Computed values

LaPtSi (space group I4$_1$md), biaxially strained by -1% in the (001) plane by SCAN+rVV10 => electronic DOS in a window of about ±0.2 eV centered on the Fermi energy 0.609 states/eV per atom, strain energy 2.455 meV atom⁻¹, ⟨σ$_∥$⟩ (tension positive) -1.724 GPa
Be$_2$P$_3$Pb$_2$Sb (space group C2) by LAK (remark: doubtful: it includes the strain energy of another functional's geometry) => enthalpy of formation 0.0 eV atom⁻¹
AsCuGeSe (space group R3m) by PET-MAD-S 1.6 (machine-learned potential) => elastic tensor component C$_{44}$ 29.03 GPa, Voigt-Reuss-Hill Poisson ratio ν$_{VRH}$ 0.298, longitudinal sound velocity v$_l$ (polycrystalline) 4.414 km/s, aggregate shear-wave velocity V$_S$ 2.367 km/s, elastic Debye temperature θ$_D$ 281.3 K
SiSn (space group P6$_3$mc), at a pressure of 1 GPa by LDA => theoretical minimum direct band gap 0.348 eV
As$_2$S$_5$ (space group Fdd2) by r²SCAN (remark: without LO-TO splitting) => top zone-centre optical mode 507 1/cm
AlP (space group P4$_2$/mnm), biaxially strained by +1.5% in the (100) plane by HSE06 => theoretical minimum direct band gap 2.341 eV [measured: unstrained AlP (zincblende, F-43m): smallest direct gap 3.63 eV (at zone centre, extrapolated to 0 K)]
Sr2Ag4Ga2SnSi (space group C2) by MACE-MPA-0 (machine-learned potential) => enthalpy of formation -0.3 eV atom⁻¹
cubic O$_2$Sn (space group Pa$\bar{3}$) by revM11 => theoretical minimum direct band gap 8.293 eV [measured: O2Sn (P42/mnm): band gap 3.6 eV (300 K, optical)]